Computed values

Formula	Space group	System	Theory	Remark	V/N [Å3/atom]	expt.
Fe5Ir	Cmmm	-	DFT-PBEsol	-	11.8	-
CaCO3	R32	-	CHGNet 0.3.0 (machine-learned potential)	-	12.9	CaCO3 (R-3c): volume 12.23 Å³/atom (298 K, diffraction)
InGa2BP4	P-4m2	-	DFT-PBEsol	-	18.9	-
Au2SnSb	P4/mmm	-	DFT-r2SCAN	-	23.1	-
Cr4Sn	I4/m	-	DFT-PBEsol	-	12.8	-
Sc5Co4Pb	P4/mmm	-	DFT-r2SCAN	doubtful	17.4	-
Mg2C	Fm-3m	+2% uniaxial strain along [111]	vdW-DF-cx	-	14.1	-
Nb3Co8Zn	P3m1	-	PET-OMat-S (machine-learned potential)	-	12.5	-
Rb2InBiCl6	Fm-3m	-	DFT (LDA)	-	32.8	-
MoCr2InB4	Pmmm	-	r2SCAN+rVV10	-	9.9	-
Ni3CuAl3	R3m	-	DFT-PBEsol	-	12.4	-
ZrNi2Si2	I4/mmm	+1% biaxial strain in the (100) plane	DFT-PBEsol	-	13.5	unstrained ZrNi2Si2 (I4/mmm): volume 13.61 Å³/atom (diffraction)
Al2SSe2	I41md	at 2 GPa	DFT-r2SCAN	-	25.7	-
NaSrHfNbO6	F-43m	-	DFT-r2SCAN	-	13.1	-
C10H6As4O4	Fmmm	-	HSE06+D3(BJ)	-	14.5	-
Mg12Zn2In3Ga	P-6	+2% biaxial strain in the (10-10) plane	DFT-r2SCAN	-	21.4	-
Mg2Ni	Fm-3m	-	EAM (force field)	-	22.2	Mg2Ni (P6222): volume 17.17 Å³/atom (diffraction)
In5Ga3Se7S	P3m1	-	rev-vdW-DF2	-	27.7	-
In4NAs3	Pmm2	+1.5% biaxial strain in the (001) plane	DFT-r2SCAN	-	24.9	-
Ga7As6Sb	R3m	+3% biaxial strain in the (0001) plane	DFT-PBEsol	-	24.6	-
CuS2C2O6F6	P-1	-1% uniaxial strain parallel to [010]	SevenNet-0+D3(BJ) (machine-learned potential)	-	12.6	unstrained CuS2C2O6F6 (P-1): volume 13.02 Å³/atom (diffraction)
Cs4TaSb3N8	P-4	-	DFT-PBEsol	-	20.3	-
In4B3P3As4	R3m	at 4.5 GPa	DFT-PBEsol	-	19.4	-
ZrTe	P-6m2	-1.5% uniaxial strain along [1-100]	PET-MAD-S 1.6 (machine-learned potential)	-	24.2	unstrained ZrTe (P-6m2): volume 23.68 Å³/atom (diffraction)